Task: estimate the r2SCAN+rVV10 result for AuF (gold(I) fluoride) (I4/mmm).
Answer: wavenumber of the lowest-lying optical phonon at the Brillouin zone centre (negative if imaginary) 28.05 1/cm

Experimentally, AuAl2 (Fm-3m) has a volume of 18.00 Å³/atom (diffraction).
Task: estimate the LDA result for purple plague (AuAl2) (Fm-3m).
Answer: volume 17.7 Å³ per atom